{"formula": "MgCu2La2", "sg": "P4/mbm, tetragonal", "xc": "PBE+D3", "ΔH_f [eV atom⁻¹]": -0.1}
{"formula": "Al4ZnPd", "sg": "I422, tetragonal", "xc": "DFT (LDA)", "density of electronic states g(E) within roughly 0.2 eV on either side of the Fermi level [states/eV per atom]": 0.365}
{"formula": "GaHg2Ni3", "sg": "P4/mmm, tetragonal", "case": "uniaxial strain ∥ [110]: +0.75%", "xc": "DFT-PBE", "V/N [Å^3/atom]": 15}
{"formula": "Sn2CaPbO6", "sg": "P4/mmm, tetragonal", "xc": "r2SCAN+rVV10", "ΔH_f [eV atom⁻¹]": -2.0}
{"formula": "Nb2O5", "sg": "Pbam", "case": "-0.75% biaxial strain in the (010) plane", "xc": "DFT-PBE", "unit-cell edge length a [angstrom]": 5.683, "b lattice parameter [angstrom]": 12.13, "unit cell dimension c [angstrom]": 3.558, "ρ [g/cm3]": 3.601, "mean nearest-neighbor separation [angstrom]": 1.855, "shortest center-to-vertex distance in the Nb coordination polyhedron [angstrom]": 1.801, "experiment": "unstrained Nb2O5 (phase not stated): density = 4.46 g/cm³"}
{"formula": "PdCo2Fe3", "sg": "Cmmm, orthorhombic", "xc": "DFT-PBE", "density of electronic states g(E) within roughly 0.2 eV on either side of the Fermi level [states/eV per atom]": 0.963, "spin polarisation in the vicinity of the Fermi level [%]": -71.06, "max. atomic spin moment m_s [μ_B]": 2.942}
{"formula": "ordered K0.5Rb0.5H", "sg": "P4/mmm, tetragonal", "xc": "DFT-r2SCAN", "Debye temperature derived from elastic moduli [K]": 255.2}
{"formula": "beta-Ga2O3", "sg": "C2/m, monoclinic", "xc": "DFT-r2SCAN", "theoretical electronic band gap [eV]": 2.6, "experiment": "band gap = 4.8 eV"}
{"formula": "galena (PbS)", "sg": "Fm-3m, cubic", "case": "uniaxial strain ∥ [001]: +0.8%", "xc": "DFT-r2SCAN", "V/N [Å^3/atom]": 27, "experiment": "unstrained PbS (Fm-3m): volume = 26.06 Å³/atom (250 K, diffraction)"}
{"formula": "MoZrTi2C4", "sg": "C2/m, monoclinic", "case": "(001) in-plane biaxial strain of +0.75%", "xc": "DFT-r2SCAN", "longest C bond length in the first coordination shell [angstrom]": 2.283, "strain along the (001) plane normal [%]": -0.387}
{"formula": "AlGaO3", "sg": "R3m, rhombohedral", "xc": "PBE+D3(BJ)", "theoretical electronic band gap [eV]": 1.9, "experiment": "AlGaO3 (alloy, R-3c): band gap = 6.45 eV (film, XPS energy-loss onset)"}
{"formula": "rutile RhO2", "case": "uniaxial strain ∥ [110]: +2.25%", "xc": "DFT (LDA)", "theoretical electronic band gap [eV]": 0.0}